DFT results

the uranium ruthenium boride URuB4 (No. 65) was studied in r2SCAN meta-GGA, where its electronic DOS in a window of about ±0.4 eV centered on the Fermi energy equals 0.830 states/eV per atom.
Fe3Co4Sn2 intermetallic (No. 164) was studied in PBEsol+SOC, where its electronic DOS in a window of about ±0.2 eV centered on the Fermi energy equals 0.873 states/eV per atom, its highest spin magnetic moment among all atomic sites equals 2.842 μ_B and its max. abs. orbital moment on a single atom equals 0.063 μ_B.
Within r2SCAN meta-GGA, the strontium nickel silicide SrNiSi2 (No. 63) is found to have an E_form of -0.5 eV/atom.
Within SG4, Ru4PtNi intermetallic (No. 6) is found to have an electronic DOS in a window of about ±0.4 eV centered on the Fermi energy of 1.180 states/eV per atom.
Within PET-OMat-S (machine-learned potential), ScRhH6 (R-3m) (remark: without LO-TO splitting) is found to have a highest-frequency Γ mode without LO–TO splitting of 2001 1/cm.
YOs2GeP (No. 107) was studied in HISS, where its electronic DOS in a window of about ±0.2 eV centered on the Fermi energy equals 0.270 states/eV per atom.
Ga3Al3P4N2 (No. 156) (-3.6% (11-20) biaxial strain) was studied in r2SCAN meta-GGA, where its calculated direct band gap equals 0.310 eV.
Al2Se3S2 (No. 8) (ε = +2% along [010], all other strain components zero) was studied in r2SCAN+D3(BJ), where its calculated direct band gap equals 2.414 eV.
Within r2SCAN+D3(BJ), Ta2ReS2Se4 (No. 156) is found to have an atomic volume of 21 A^3/atom.
Pb7S3SeTe3 (No. 160) (-1.5% (10-10) biaxial strain) was studied in r2SCAN meta-GGA, where its lattice parameter c equals 74.44 Å, its density equals 7.972 g cm⁻³, its mean nearest-neighbour distance equals 3.072 Å, its shortest center-to-vertex distance in the S coordination polyhedron equals 2.978 Å, its longest S–X distance (X = first-shell neighbor) equals 3.043 Å and its ε_zz (z normal to the (10-10) plane) equals 1.375 %.
Within vdW-DF-cx, C7H9N (No. 43) is found to have a calculated E_gap of 3.8 eV.
Within GLLB-SC, Cu4InGaAl2S8 (No. 38) is found to have a calculated E_gap of 2.1 eV.
FrK2AgAu2Bi2 (No. 12) was studied in TASK, where its calculated E_gap equals 1.6 eV.
HfZrRuCo intermetallic (No. 216) was studied in r2SCAN+rVV10, where its magnetic moment equals 0.3 μB/atom.
Gd2Rh3Al intermetallic (No. 166) (at 5 GPa) was studied in MACE-MPA-0 (machine-learned potential), where its atomic volume equals 18 A^3/atom.
PtPd2Cu intermetallic (No. 123) was studied in EAM (force field), where its K_0 equals 215 GPa.
tetragonal dimolybdenum boride (+1% (001) biaxial strain) was studied in PET-OMat-S (machine-learned potential), where its atomic volume equals 12 A^3/atom. In the lab, unstrained Mo2B (I4/mcm) shows a volume of 12.15 Å³/atom (diffraction).
Ag3NO4 (No. 215) was studied in AM05 (remark: without LO-TO splitting), where its highest-frequency Γ mode without LO–TO splitting equals 824 1/cm.
Within DFT (PBEsol), MgZnNa4Si2Se8 (No. 38) (remark: doubtful) is found to have a m_h* (harmonic average over directions) of 1.007 m_0.
NbIr2 intermetallic (No. 63) (at the lattice parameters of CrIr2) was studied in r2SCAN meta-GGA, where its electronic DOS in a window of about ±0.2 eV centered on the Fermi energy equals 0.682 states/eV per atom.
Within BEEF-vdW, HfTiN (P4/nmm) is found to have a lowest zone-centre optic mode frequency (negative when imaginary) of 124.2 1/cm.
SrNbNO2 (No. 99) was studied in r2SCAN meta-GGA, where its density equals 5.377 g cm⁻³, its mean nearest-neighbour distance equals 2.055 Å, its unit-cell edge length a equals 3.943 Å, its lattice parameter c equals 4.499 Å and its shortest Nb–X distance (X any atom) equals 1.803 Å.
Within SevenNet-0 (machine-learned potential), MgPd2Zn intermetallic (No. 221) is found to have a G_Hill of 21.46 GPa, a Young's modulus E in the Hill approximation of 60.68 GPa, a highest zone-center phonon frequency of the computed cell of 261.3 1/cm, an energy relative to the Fm-3m ordering of -9.905 meV per atom and an isotropic Poisson ratio (VRH) of 0.414.
Within HSE12, TaMo15 intermetallic (No. 221) is found to have an electronic DOS in a window of about ±0.4 eV centered on the Fermi energy of 0.399 states/eV per atom.
Within TASK, ScCr2Si2 (I4/mmm) (on the lattice of SmCr2Si2) (remark: doubtful) is found to have a magnetic moment of 1.2 μB/atom.
AgAl2S4 (P-42m) was studied in r2SCAN+D4, where its E_form equals -0.9 eV/atom.
TiRuPtZn intermetallic (No. 119) (at the lattice parameters of TiCoPtZn) was studied in HSEsol, where its calculated E_gap equals 0.0 eV.
Within DFT (PBEsol), Th4N2As2SO (No. 21) is found to have an atomic volume of 21 A^3/atom.
RuNiAl2 intermetallic (No. 123) was studied in SevenNet-0 (machine-learned potential) (remark: without LO-TO splitting), where its highest-frequency Γ mode without LO–TO splitting equals 394 1/cm.
Within r2SCAN meta-GGA, the tantalum vanadium nitride Ta3VN5 (No. 8) is found to have an atomic volume of 11 A^3/atom.
Within HSE06 hybrid DFT, Ga3AlAs3Sb (R3m) (+2.4% biaxial strain in the (0001) plane) is found to have a calculated E_gap of 0.6 eV.
Within HSE06 hybrid DFT, CsCrSO6 (No. 149) (parallel spins) is found to have a calculated E_gap of 2.0 eV.